In the lab, BaHfN2 (P4/nmm) shows a band gap of 2.17 eV (polycrystal, optical absorption edge). When BaHfN2 in P4/nmm is calculated with HSE, the theoretical energy band gap is 2.24 eV.

When LiLaTi2O6 in R3, no. 146 is calculated with HSE, the theoretical energy band gap is 4.24 eV.